{"compound": "lead sulfite", "space_group": "Pnma", "method": "DFT-r2SCAN", "atomic volume [Å3/atom]": 14.8, "measured": "PbSO3 (P21/m): volume 14.77 Å³/atom (diffraction)"}